DFT results

compound  space group  case  method  remark  result  experimental value
Be7 Co4 Si1 Ta3  Fm-3m  -  r²SCAN  the magnetic order is undecided  magnetization M 0.00 μB/atom  -
Ba5Ir2O12  R-3m  -  r²SCAN  -  density ρ 6.91 g/cm^3; energy relative to the most stable decomposition products 58 meV atom⁻¹; E_coh 5.09 eV per atom  -
Cs5BiHfO3  Cmc21  -  r²SCAN+rVV10  -  density ρ 4.99 g/cm^3; energy relative to the most stable decomposition products 118 meV atom⁻¹; E_coh 3.92 eV per atom  -
Pt2 Ta1  Pnma  (100) surface plane  r²SCAN  -  surface energy per unit area 2.22 J/m2  -
Cs3Gd2I9  P63/mmc  -  PBEsol ΔSCF, scaled to measurement  -  estimated E_abs (Ce³⁺, lowest 4f→5d) 3.06 eV  -
Bi1 Cr15 La1 O64 Sr15  P-4  compare: mixture  DFT-LDA  -  computed Kohn–Sham gap in the local-density approximation (LDA) 1.74 eV  -
Fe2GaB2  Cmmm  (010) surface  r²SCAN  -  surface energy per unit area 1.69 J/m2  -
N7 O2 Zr8  R-3m  -  r²SCAN  -  density ρ 6.86 g/cm^3; E_coh 7.18 eV per atom; electronic DOS g(EF) 0.268 per eV per atom  -
Ca3 Mn1 Mo3 Na1 O16  P-4  -  r²SCAN+rVV10  -  modulus of elasticity in shear 35 GPa; tensile modulus 91 GPa  -
Ca2NBr  R-3m  -  HSE  -  computed minimum direct energy gap 3.55 eV; bandgap calculated with spin–orbit coupling (SOC) 3.53 eV  -
Ca2 H1 Li2 Pd2  P-4m2  -  r²SCAN  -  density ρ 4.08 g/cm^3; E_coh 2.97 eV per atom; electronic DOS g(EF) 0.28 per eV per atom  -
Mg1 Se1  P63/mmc  -  r²SCAN  -  density ρ 4.20 g/cm^3; energy relative to the most stable decomposition products 19 meV atom⁻¹; E_coh 3.58 eV per atom  Mg1 Se1 (cubic): density = 4.2 g/cm³; Mg1 Se1 (phase not stated): cohesive energy = 662 kJ/mol (heats of formation)
Pb16PdZr15O48  R3  (01-12) surface  r²SCAN  may be polar  surface energy per unit area 0.98 J/m2  -
Ta2 Te3  C2/m  -  r²SCAN+rVV10  -  E_form -0.42 eV per atom  -
Au2In22ZrGe8S44  P-1  no spin  r²SCANh  -  V/N 23.5 A^3/atom  -
BaSb2Te4  P63mc  temperature: 300, doping: 20  a constant relaxation time in r²SCAN with spin-orbit coupling  -  S (n-type, 10²⁰ cm⁻³, 300 K, constant τ) -42 uV/K; Seebeck coefficient at 300 K and a hole concentration of 10²⁰ cm⁻³ in the constant relaxation time approximation 111 uV/K  -
Cu1 La8 Li3 Nb4 O24  P-1  -  DD-r²SCANH with spin-orbit coupling  -  computed band gap 2.69 eV  -
Ba1 O6 Rb1 Ta1 Zr1  Cmcm  -  r²SCAN  -  magnetization M 0.00 μB/atom  -
In1 S3 Sb1  R-3  -  r²SCAN+rVV10  -  computed band gap 1.25 eV  -
O8 W3 Zn3  R-3m  -  r²SCAN  -  incompressibility 148 GPa  -
full-Heusler Co2FeSi  -  (211) surface plane  r²SCAN  -  work function Φ 4.31 eV  -
B1 Ti1  Pnma  -  r²SCAN  -  density ρ 4.60 g/cm^3; energy relative to the most stable decomposition products -19 meV atom⁻¹; E_coh 6.33 eV per atom; electronic DOS g(EF) 0.45 per eV per atom  density = 4.5 g/cm³, cohesive energy = 279 kcal/mol (298 K)
Ag1 Cu1 O4 V1  Pnma  -  r²SCAN  -  E_form -1.53 eV per atom  -
Bi4 Cs1 Mo14  P4/mmm  (001) surface plane  r²SCAN  -  surface energy per unit area 0.22 J/m2  -
Pt3 W1  P-3m1  -  r²SCAN  -  density ρ 20.74 g/cm^3; energy relative to the most stable decomposition products 142 meV atom⁻¹; E_coh 6.40 eV per atom; electronic DOS g(EF) 0.85 per eV per atom  -
C1 N4 Ta5  R-3m  (10-11) surface plane  r²SCAN  -  surface energy per unit area 2.92 J/m2  -
Au4 Ta3  P4/nmm  (001) surface plane  RPBE  -  O adsorption energy (RPBE) 2.39 eV  -
Cu9 O10  P-1  (001) surface plane  r²SCAN+U+rVV10  -  surface energy per unit area 0.62 J/m2  -
NiO  Fm-3m  -  r²SCAN+rVV10  -  magnetization M 0.00 μB/atom  -
Ga1 O1  Pbca  -  HSE  -  V/N 14.5 A^3/atom  -
rhombohedral CaUO4  -  -  r²SCAN  -  density ρ 7.44 g/cm^3; E_coh 6.63 eV per atom  density = 7.45 g/cm³
HgCd3TeSe3  R3m  -  r²SCAN+rVV10  -  hydrogenic donor ionization energy ED 4.0 meV; donor Bohr radius 129.2 Å; effective static dielectric constant seen by a point charge 13.8  -